formula  symmetry  system  functional  calculated smallest valence-to-conduction band gap at the same k-point [eV]  observed
rutile nickel fluoride  P4_2/mnm, no. 136  +1.6% biaxial (001) strain at constant perpendicular cell length  PBE  1.353  unstrained NiF2 (P42/mnm): band gap 9.0 eV
cesium thallium trichloride  Fm-3m, no. 225  -  LDA  1.503  -
SnCa2GeF8  P4mm, no. 99  P = 4 GPa  HSE06  4.576  -
gold(III) oxide  Fdd2, no. 43  -  PBE  1.257  -
WSSe  R3m  -  r2SCAN+rVV10  1.931  WSSe (alloy, P63/mmc): optical gap 1.77 eV (1 layer, micro-photoluminescence peak)
GaAlN2  P4/mmm, no. 123  -0.5% uniaxial strain parallel to [110]  HSE06@PBE  3.466  -
silicon  -  -  PBEsol0  4.028  smallest direct gap 3.4 eV (298 K, at Γ)
In2S3  R-3c  -  PBE  0.461  In2S3 (β, tetragonal, spinel type, I41/amd): smallest direct gap 2.03 eV
8H-ZnS  P63mc  -  HSE06@PBE  3.170  band gap 3.83 eV (8H)
akimotoite (magnesium metasilicate)  R-3, no. 148  -  HSE06+D3(BJ)-ATM  8.117  MgSiO3 (enstatite, Pbca): band gap 8.8 eV (300 K, normal-incidence specular reflectance)
B3PAsSb  P3m1, no. 156  -  GW (G0W0@LDA)  2.038  -
TiSiO4  P2  -1.5% biaxial strain in the (001) plane, other dimensions held  PBEsol  4.039  -
cubic strontium titanate  -  -  HSE06  3.742  smallest direct gap 3.75 eV (cubic perovskite)
Cd2SeSO8  Amm2  -  mBJ  5.310  -
Li3Na3Sb2  P3m1, no. 156  -  HSE06@PBE  1.509  -
ZrCaO2Se  P4/mmm, no. 123  -  SCAN  2.947  -